Computed values

We ran r2SCANh on NbTaLi2O6 (R3) and found that its calculated electronic band gap is 4.7 eV.
We ran PBE+D3(BJ) on a nanosheet of SnTaSe4 (P2/m) (1L) and found that its cleavage energy is 0.4 J/m2.
When CsCl-type RuTi is calculated with GGA-PBEsol, the mean atomic volume is 14 Å³ per atom. Measurements on it find a volume of 14.42 Å³/atom (diffraction).
We ran PBE+D3(BJ) on W3NbS5Se3 (Cm) and found that its mean atomic volume is 18 Å³ per atom.
We ran PW91 on a nanosheet of ordered GaTe0.5S0.5 and found that its mixing energy relative to isostructural GaS and GaTe sheets is 28.99 meV atom⁻¹.
We ran GGA-PBE on CdO (Fm-3m) and found that its electronic density of states near the Fermi level (within about 0.2 eV) is 0.036 states/eV per atom.
When O incorporated on the N sublattice (O_N) (next to 3 Mg and 1 Sn) in SnMgN2 (R3m) (1/14 substitution) is calculated with PBE+D3, the calculated gap between the highest occupied and lowest unoccupied levels is 0.000 eV.
We ran optB88-vdW on the GaIn5N6 (10-10) surface (P31m) (15.6-Å-thick slab) and found that its ionization potential (IP) is 5.5 eV.
When a nanosheet of ordered W0.5Mo0.5Se2 (Pmmn) (layer count 5) is calculated with GGA-PBE, the calculated electronic band gap is 0.9 eV. Experiment gives W0.5Mo0.5Se2 (monolayer, P63/mmc) an optical gap of 1.65 eV (monolayer, 12 K, photoluminescence).
We ran HSE06 hybrid DFT on a (11-20) film of As (about 10 Å thick, with Sb for the outermost As) and found that its E_vac − E_CBM is 3.9 eV.
We ran GGA-PBEsol on a nanosheet of SnCuO2 (P4mm) (layer count 2) (remark: doubtful) and found that its work function Φ is 4.9 eV.
We ran GGA-PBE on PbCdSeS (I-4m2) and found that its electronic density of states near the Fermi level (within about 0.4 eV) is 0.148 states/eV per atom.
We ran r2SCAN meta-GGA on Nb2TaTiC4 (P4mm) and found that its mean atomic volume is 11 Å³ per atom.
When TiZrHfSe6 (P3m1) is calculated with PBE+D3(BJ), the electronic density of states near the Fermi level (within about 0.4 eV) is 0.221 states/eV per atom.
When the (010) surface of TiNb2CN2 (Imm2) (8.7 Å film) is calculated with GGA-PBE, the work function Φ is 3.1 eV.
We ran DFT-LDA on a neutral S vacancy (V_S) in NiS (P-3m1) (periodic cell with 36 atoms) and found that its electronic density of states near the Fermi level (within about 0.4 eV) is 0.748 states/eV per atom.
When the ZrOSe (100) surface (P4/nmm) (3.6-Å-thick slab) is calculated with r2SCAN meta-GGA, the ionization potential (IP) is 5.9 eV.
When the (11-20) surface of CuPt-ordered Ga2PAs (R3m) (7.8 Å film) is calculated with PBE0@PBE, the calculated Eg (direct) is 2.920 eV. Measurements on GaP0.5As0.5 (alloy, F-43m) find a smallest direct gap of 2.04 eV (polycrystal, 1e+17 carriers per cm³, 300 K, electroreflectance).
When the NiCoFe (11-20) surface (P3m1) (3.7-Å-thick slab) is calculated with DFT-LDA, the electronic density of states near the Fermi level (within about 0.2 eV) is 1.406 states/eV per atom, the spin polarisation of the electronic states near the Fermi level is -73.76 % and the largest atomic spin magnetic moment is 2.969 Bohr magnetons.
We ran GGA-PBE on the (110) surface of CsCl-type CsH (Pm-3m) (21.8 Å film) and found that its E_vac − E_CBM is 0.8 eV.
When Ge substituting for Al in InAlSb2 (R3m) (1 in 7) is calculated with DFT-LDA, the unit-cell edge length a is 4.467 Å, the c is 21.78 Å, the mean dopant-site bond length (CN = 4) is 2.734 Å and the volume change per atom is 0.757 %.
When BiSbS3 (R3m) is calculated with PBE0@PBE, the calculated electronic band gap is 1.3 eV.
We ran optB88-vdW on Hg incorporated on the In sublattice (Hg_In) (next to 4 Sb) in In3PSb2 (P3m1) (1/12 substitution) and found that its electronic density of states near the Fermi level (within about 0.4 eV) is 0.146 states/eV per atom.
When the (001) surface of epsilon-FeSi (P213) (8.8 Å film) is calculated with SevenNet-l3i5 (machine-learned potential), the surface energy per unit area is 1.8 J/m2.
When the (010) surface of Nb2CN (Pmmn) (8.8 Å film) is calculated with GGA-PBEsol, the calculated electronic band gap is 0.0 eV.
We ran GGA-PBE on neutral Mo on the W site (Mo_W) (site 1 of 2) in MoW2TaN4 (P3m1) (periodic cell with 32 atoms) and found that its average outward relaxation of the first-neighbor shell around the defect is 0.017 Å and its maximum change in position of a host atom is 0.018 Å.
When zinc-blende CdSe (F-43m) is calculated with DFT-LDA, the mean atomic volume is 27 Å³ per atom. As measured, CdSe (P63mc) has a volume of 28.05 Å³/atom (diffraction).
We ran GGA-PBEsol on As incorporated on the Ge sublattice (As_Ge) (site 3 of 4) in ordered Sn0.125Si0.375Ge0.5 (P3m1) (1/16 substitution) and found that its unit-cell edge length a is 4.031 Å, its c is 13.20 Å, its mean dopant-site bond length (CN = 4) is 2.499 Å and its volume change per atom is 0.381 %.
When a neutral Be vacancy (V_Be) (site 2 of 2) in ZnBe3O4 (I-42m) (+0.5% biaxial strain in the (001) plane, 40-atom supercell) is calculated with GGA-PBEsol, the average outward relaxation of the first-neighbor shell around the defect is 0.289 Å and the maximum change in position of a host atom is 0.295 Å.
When the Sn8AuPd (010) surface (C222) (11.7-Å-thick slab) is calculated with WC, the calculated electronic band gap is 0.0 eV.
When BiCrO3 (R32) is calculated with GGA-PBEsol, the mean atomic volume is 13 Å³ per atom. In the lab, BiCrO3 (C2/c) shows a volume of 11.77 Å³/atom (50 K, diffraction).
When NbTaPdSe6 (Cm) is calculated with rev-vdW-DF2, the electronic density of states near the Fermi level (within about 0.2 eV) is 0.169 states/eV per atom.